First-principles data

ZnCdTe2 (P-4m2) was studied in PET-OMat-S (machine-learned potential), where its mean atomic volume equals 32.8 Å³ per atom. Within MACE-MPA-0 (machine-learned potential), wurtzite CdTe (P63mc) is found to have a mean atomic volume of 36.9 Å³ per atom. When CdTe (F-43m) is measured, the volume is 34.01 Å³/atom (diffraction). Within SevenNet-l3i5 (machine-learned potential), NbWMo (Fmm2) is found to have a mean atomic volume of 16.7 Å³ per atom. HfZrBr3Cl3 (P31m) (1 + 1 superlattice) was studied in rev-vdW-DF2, where its mean atomic volume equals 28.6 Å³ per atom. ThCr2Si2-type SrCo2P2 (I4/mmm) was studied in MACE-MPA-0 (machine-learned potential), where its mean atomic volume equals 16.8 Å³ per atom. Measurements on it find a volume of 16.71 Å³/atom (diffraction). Hg2Zn2TeSSe2 (P3m1) (superlattice with 3/3 periodicity) was studied in Stillinger-Weber (force field), where its mean atomic volume equals 25.8 Å³ per atom. TaNbAsP (Imm2) (superlattice with 3/3 periodicity) was studied in SevenNet-0 (machine-learned potential), where its mean atomic volume equals 17.0 Å³ per atom. Al3Ga3P2As4 (Pmn21) (superlattice with 2/2 periodicity) was studied in MACE-MPA-0 (machine-learned potential), where its mean atomic volume equals 22.6 Å³ per atom. Within DFT (PBE), B1 zirconium(III) nitride is found to have a mean atomic volume of 12.1 Å³ per atom. As measured, ZrN (Fm-3m) has a volume of 11.99 Å³/atom (diffraction). Within PET-OMat-S+D3(BJ) (machine-learned potential), Be4IBr6Cl (Pm) (superlattice with 1/1 periodicity) is found to have a mean atomic volume of 26.9 Å³ per atom. Within r2SCAN+rVV10, WMoSeSTe2 (P3m1) (superlattice with 1/1 periodicity) is found to have a mean atomic volume of 22.2 Å³ per atom. Within PET-MAD-S 1.6 (machine-learned potential), D019 trititanium aluminide is found to have a mean atomic volume of 16.7 Å³ per atom. When it is measured, the volume is 16.72 Å³/atom (300 K, diffraction). Within DFT (PBEsol), NaAgTe (P4/nmm) is found to have a mean atomic volume of 24.8 Å³ per atom. SnGeSi4 (Pmma) (2 + 2 superlattice) was studied in GFN1-xTB (tight binding), where its mean atomic volume equals 23.8 Å³ per atom. Within PET-MAD-S 1.6 (machine-learned potential), TiGeO4 (I-4m2) (1 + 1 superlattice) is found to have a mean atomic volume of 11.0 Å³ per atom. Within DFT (PBE), Zn3SSeTe (Cm) is found to have a mean atomic volume of 24.2 Å³ per atom. HfZrTi2Si2Ge2 (Pm) (superlattice with 2/2 periodicity) was studied in PET-MAD-S 1.6 (machine-learned potential), where its mean atomic volume equals 16.7 Å³ per atom. Within DFT (PBE), Hf3ZrSiCN2 (Pm) (superlattice with 1/1 periodicity) is found to have a mean atomic volume of 13.7 Å³ per atom. AgCuSn (I4/mmm) was studied in MACE-MPA-0 (machine-learned potential), where its mean atomic volume equals 18.9 Å³ per atom. TaNbP2 (Imm2) was studied in PET-OMat-S (machine-learned potential), where its mean atomic volume equals 16.1 Å³ per atom. Within MACE-MPA-0+D3(BJ) (machine-learned potential), In3AlP4 (Amm2) is found to have a mean atomic volume of 24.4 Å³ per atom. Within r2SCAN+D3(BJ), TiMoSSe2Te (Pm) (superlattice with 1/1 periodicity) is found to have a mean atomic volume of 21.8 Å³ per atom. Within LAK, Ta2CN (P-62m) (superlattice with 1/1 periodicity) is found to have a mean atomic volume of 12.1 Å³ per atom. GaAlSbAs (Pm) (3 + 3 superlattice) was studied in DFT (PBE), where its mean atomic volume equals 26.8 Å³ per atom. Ti4CN (I-4m2) was studied in DFT (PBEsol), where its mean atomic volume equals 12.7 Å³ per atom. lanthanum yttriate (P3m1) (superlattice with 3/3 periodicity) was studied in PET-MAD-S 1.6 (machine-learned potential), where its mean atomic volume equals 14.9 Å³ per atom. InGaP2 (P-4m2) was studied in GFN1-xTB (tight binding), where its mean atomic volume equals 24.1 Å³ per atom. Within DFT (PBE), antiperovskite ZnCNi3 is found to have a mean atomic volume of 10.7 Å³ per atom. Mn6Zn2CN (P4/mmm) was studied in MACE-MPA-0 (machine-learned potential), where its mean atomic volume equals 11.4 Å³ per atom. Within DFT (LDA), Janus SnSSe (P3m1) is found to have a mean atomic volume of 22.9 Å³ per atom. Within PET-MAD-S 1.6 (machine-learned potential), LiTaNCl (P-6m2) is found to have a mean atomic volume of 13.2 Å³ per atom. rock-salt zinc(II) sulfide was studied in DFT (PBE), where its mean atomic volume equals 16.6 Å³ per atom. Measurements on ZnS (16-layer polytype, P63mc) find a volume of 19.78 Å³/atom (diffraction).